DFT results

When Ta (Im-3m) is measured, the shear modulus is 69 GPa (annealed), the Young's modulus is 188 GPa (bcc), the C11 is 266.3 GPa (0 K, adiabatic) and the C12 is 161 GPa (bcc, single crystal, 298 K). alpha-Ta was studied in DFT-PBEsol, where its average DOS within approximately ±0.2 eV of the Fermi level equals 1.301 states/eV per atom, its mean Fermi speed equals 6.162 10⁵ m/s, its arithmetic mean of the Voigt and Reuss shear moduli equals 72.89 GPa, its VRH-averaged elastic modulus E equals 196.1 GPa, its elastic modulus C11 equals 291.8 GPa and its elastic modulus C12 equals 170.3 GPa.
Within DFT-PBEsol, InNa3 [I4/mmm] (P = 6 GPa) is found to have a ΔV/V_0 of -21.25 %.
When ZnO (P63mc) is measured, the highest zone-centre phonon is 551.7 cm⁻¹ (single crystal, 10 K, inelastic neutron scattering). Within DFT-PBEsol, zinc-blende ZnO (remark: without LO-TO splitting) is found to have an ω_max(Γ) of 384 cm^-1.
CuAu-ordered AlGaN2 (uniaxially strained by +1.5% along [001]) was studied in DFT-PBE (remark: without LO-TO splitting), where its ω_max(Γ) equals 672 cm^-1.
Within DFT (r2SCAN), GeC [F-43m] (with the lattice vectors of SiC) is found to have a longitudinal wave speed c_L in a polycrystal of 9.233 km/s, an isotropic aggregate V_S of 5.217 km/s and a Debye temperature from elastic wave velocities of 793.4 K.
Experiment gives Nb3Si (Pm-3n) a = 5.091 Å (A15). Experiment gives Nb3Si (Ti3P type, P42/n) a density of 7.52 g/cm³ (from lattice parameters). Within DFT-PBEsol, A15 Nb3Si [Pm-3n] is found to have a ρ of 7.869 g/cc, an average nearest-neighbor distance ⟨d_NN⟩ of 2.604 Å, a unit cell dimension a of 5.059 Å and a ⟨d_NN⟩ (Si site, 12-fold coordination) of 2.828 Å.
MgH4ZnO4 [P2/m] was studied in PBE+D3(BJ), where its low-frequency dielectric constant equals 8.
Within DFT-PBEsol, AlIn3P4 [P-43m] (+1% uniaxial strain along [110]) (remark: without LO-TO splitting) is found to have an ω_max(Γ) of 394 cm^-1.
Within LAK, Sn2GeSi [P3m1] (+0.75% isotropic strain within the (0001) plane) is found to have a mean atomic volume of 30 Å³/atom.
Within DFT-PBEsol, FeMo2B2 [P4/mbm] (uniaxially strained by +1% along [100]) is found to have a magnetization M of 0.3 μ_B/atom.
Within SevenNet-0 (machine-learned potential), CoWGe [P-62m] is found to have a lowest q = 0 optical phonon frequency ν_opt (minus sign if imaginary) of 40.29 cm^-1.
Within DFT (LDA), ReMoS4 [P-6m2] is found to have an average DOS within approximately ±0.2 eV of the Fermi level of 0.609 states/eV per atom and a largest on-site spin moment of 0.000 Bohr magnetons.
AlGa2SbAs2 [Imm2] was studied in DFT-PBE, where its mean atomic volume equals 26 Å³/atom.
Within DFT-PBEsol, BiAuIn2 [F-43m] (with the lattice vectors of Li2AuBi) is found to have an average DOS within approximately ±0.2 eV of the Fermi level of 0.411 states/eV per atom.
Within optB88-vdW, Al2InScN4 [I-4] (-3% isotropic strain within the (001) plane) is found to have a mean atomic volume of 12 Å³/atom.
Within revPBE, Ba2BiTaSe6 [Fm-3m] is found to have a theoretical E_gap of 0.6 eV.
MgS [Fm-3m] (with the lattice vectors of MgSe) was studied in DFT-PBE, where its harmonic mean of the directional hole effective masses equals 0.470 m₀.
TiSi2O6 [C222] (-2.25% (100) biaxial strain, out-of-plane dimension fixed) was studied in DFT-PBEsol, where its theoretical minimum direct band gap equals 4.493 eV.
SnGeO4 [Cmmm] (uniaxially strained by -3% along [001]) was studied in DFT-PBEsol, where its unit cell dimension a equals 6.541 Å, its lattice parameter b equals 6.614 Å, its unit-cell edge length c equals 2.962 Å, its ρ equals 6.618 g/cc, its average nearest-neighbor distance ⟨d_NN⟩ equals 1.929 Å and its minimum first-shell coordination distance d_min of Sn equals 2.011 Å.
Within DFT (r2SCAN), Al3Ga2InN6 [Cm] (uniaxially strained by +0.5% along [001]) is found to have a CBM effective mass of 0.25 m₀.
Within DFT-PBEsol, SnTi2Sr3O9 [P4/mmm] (remark: doubtful: it includes the strain energy of another functional's geometry) is found to have a formation energy of -3.1 eV per atom.
In experiments on TiHfO4 (orthorhombic, Pbcn), the optical gap is 3.42 eV (film, annealed, indirect allowed transition, XPS Hf:Ti 0.38:0.62, optical absorption). Within DFT-PBE, TiHfO4 [P21] (uniaxially strained by +1% along [001]) is found to have a theoretical E_gap of 2.6 eV.
An atomically thin sheet of Mo2WS4TeSe (+1.5% equibiaxial in-plane strain) was studied in GFN1-xTB (tight binding), where its strain energy per atom equals 4.322 meV/atom and its average in-plane stress (tensile positive) equals 1.448 N/m.
Within SCAN, Al2TaTi [Amm2] is found to have an average DOS within approximately ±0.4 eV of the Fermi level of 0.577 states/eV per atom.
Within PET-OMat-S (machine-learned potential), Zn4MgSe3Te2 [R3m] is found to have a formation energy of -0.7 eV per atom.
Within revPBE+SOC, WPt [P4/mmm] is found to have an average DOS within approximately ±0.2 eV of the Fermi level of 0.710 states/eV per atom and a mean Fermi speed of 4.390 10⁵ m/s.
As measured, MgZn2O3 (alloy, P63mc) has a band gap of 3.99 eV (film, optical transmission). Within DFT-PBE, MgZn2O3 [Imm2] (-1% uniaxial strain along [010]) is found to have a theoretical E_gap of 1.4 eV.
Co4Sc3Ge4 [Immm] was studied in DFT-PBE, where its mean atomic volume equals 15 Å³/atom.
Zn2MgSe3 [P3m1] was studied in MACE-MPA-0 (machine-learned potential), where its mean atomic volume equals 25 Å³/atom.
Measurements on HgS (P3221) find a band gap of 2.0 eV (hexagonal, 300 K). Within GLLB-SC, cinnabar (HgS) [P3221] is found to have a theoretical minimum direct band gap of 2.802 eV.
As measured, unstrained CaMg2Bi2 (P-3m1) has a volume of 29.57 Å³/atom (173 K, diffraction). CaMg2Bi2 [P-3m1] (+1% biaxial strain in the (0001) plane) was studied in DFT-PBEsol, where its mean atomic volume equals 30 Å³/atom.
Within PET-OMat-S (machine-learned potential), Al3NPAs [P3m1] is found to have an elastic modulus C44 of 37.31 GPa, a Poisson's ratio ν_H in the Hill approximation of 0.314, an empirical Vickers hardness estimate of 5.653 GPa, a longitudinal wave speed c_L in a polycrystal of 6.671 km/s, an isotropic aggregate V_S of 3.474 km/s and a Debye temperature from elastic wave velocities of 442.3 K.